Calculated properties

Hf2Ru in P-3m1
functional: HSE06
electronic DOS in a window of about ±0.2 eV centered on the Fermi energy: 0.975 states/eV per atom

Sc2ZrN3 in Immm
functional: r2SCAN
volume: 11.6 Å³ per atom

V3Al in P4/mmm
functional: WC
electronic DOS in a window of about ±0.4 eV centered on the Fermi energy: 0.894 states/eV per atom

Mg5ZnO6 in R32, +0.5% (0001) biaxial strain
functional: M06-SX
computed lowest direct bandgap: 4.770 eV

Hf2GeS4Se2 in Cm
functional: N12
remark: doubtful: it includes the strain energy of another functional's geometry
ΔHf: -0.92 eV/atom

Co4P4SeS3 in R3, +2.4% biaxial strain in the (10-10) plane
functional: PBEsol
volume: 13.5 Å³ per atom

Ta2WSiC4 in P3m1, -0.8% (0001) biaxial strain
functional: r2SCAN
volume: 12.7 Å³ per atom

SrMgO2 in P4/nmm
functional: PBEsol
lowest Γ-point phonon frequency excluding acoustic modes (imaginary reported as negative): 63.61 1/cm
mean electronic dielectric constant ε∞: 3.665
isotropically averaged refractive index n(λ → ∞): 1.915
optical anisotropy Δn (ne − no): 0.072

LiFeF6 in P312, using the LiRuF6 cell parameters
functional: r2SCAN
remark: doubtful: two programs disagree under PBEsol
maximum spin magnetic moment on a single atom: 2.393 μ_B

BaCaCu2P2 in P-3m1
functional: PBEsol
ΔHf: -0.84 eV/atom

CH2ClF in P21, at 2 GPa
functional: DD-PBE0
computed electronic band gap: 10.45 eV

CdMg2Zn2Se5 in R3m
functional: r2SCAN
volume: 25.3 Å³ per atom

Ba2Zn4Bi3P in C222, +3% biaxial strain in (001), no Poisson relaxation
functional: SOGGA
remark: doubtful
electronic DOS in a window of about ±0.2 eV centered on the Fermi energy: 0.247 states/eV per atom
E(ε) − E(0): 16.05 meV atom⁻¹

Cu2P in Fm-3m
functional: SG4
bulk elastic modulus: 141 GPa

Sc3AlGeO8 in Cm
functional: r2SCAN
lowest Γ-point phonon frequency excluding acoustic modes (imaginary reported as negative): 105.4 1/cm
mean electronic dielectric constant ε∞: 3.891
isotropically averaged refractive index n(λ → ∞): 1.973

PSe2S3F in P1
functional: PET-MAD-S 1.6+D3(BJ) (machine-learned potential)
ΔHf: -0.45 eV/atom

Ba3BrCl5 in Amm2
functional: LDA
remark: doubtful: it includes the strain energy of another functional's geometry
ΔHf: -2.72 eV/atom

In4BAs2PSb2 in Cm, -0.8% biaxial strain in the (001) plane
functional: r2SCAN
d_max from In to its first coordination shell: 2.838 Å
out-of-plane strain normal to (001): 0.614 %

IrAsTe in Pmn21
functional: MACE-MPA-0 (machine-learned potential)
volume: 21.1 Å³ per atom

Sc3TiIr4 in P4/mmm
functional: PBEsol
ΔHf: -0.95 eV/atom

HgGaBr4 in P-1
functional: PET-MAD-S 1.6+D3(BJ) (machine-learned potential)
remark: without LO-TO splitting
ω_max(Γ): 291 1/cm

RuN2 in Pnnm, under uniaxial strain of +1.5% in the [001] direction
functional: HSE06
electronic DOS in a window of about ±0.2 eV centered on the Fermi energy: 0.228 states/eV per atom
E(ε) − E(0): 1.647 meV atom⁻¹
longitudinal stress in uniaxial tension (+) or compression (−): 4.853 GPa

HgZnSe2 in P-4m2, at 4.5 GPa
functional: HSE06
computed lowest direct bandgap: 1.077 eV

L12 PtCo3
functional: rSCAN
electronic DOS in a window of about ±0.2 eV centered on the Fermi energy: 0.737 states/eV per atom
average vF: 3.977 10⁵ m/s
spin polarisation in the vicinity of the Fermi level: -73.56 %
maximum spin magnetic moment on a single atom: 2.045 μ_B

KAu in Cmcm
functional: HSE06
computed electronic band gap: 0.20 eV

KYF4 in P4/mmm
functional: PBEsol
volume: 15.0 Å³ per atom
measured: KYF4 (P32): volume 15.83 Å³/atom (293 K, diffraction)

VAg in P4/nmm
functional: HSE06
computed electronic band gap: 0.00 eV

MgZn4Se2STe2 in Cm
functional: PBEsol
volume: 24.6 Å³ per atom

Rb3TaSeTe3 in R3m
functional: PBEsol
conduction-band effective mass: 0.96 mₑ

Zn3Al2O6 in R3m
functional: PET-OMat-S (machine-learned potential)
lowest Γ-point phonon frequency excluding acoustic modes (imaginary reported as negative): 60.26 1/cm
average lattice thermal conductivity at 300 K: 11.04 W/(m·K)
300 K lattice thermal conductivity (LTC) transverse to the c axis: 12.32 W/(m·K)
c-axis phonon thermal conductivity κph at T = 300 K: 8.470 W/(m·K)
orientation-averaged phonon thermal conductivity at 300 K for isotopically pure material: 11.46 W/(m·K)

Ni2Ta4S7O5 in Amm2
functional: optB88-vdW
remark: doubtful: it includes the strain energy of another functional's geometry
ΔHf: -1.51 eV/atom

MgCd2Zn3Te6 in Pmm2
functional: PBEsol
computed electronic band gap: 1.07 eV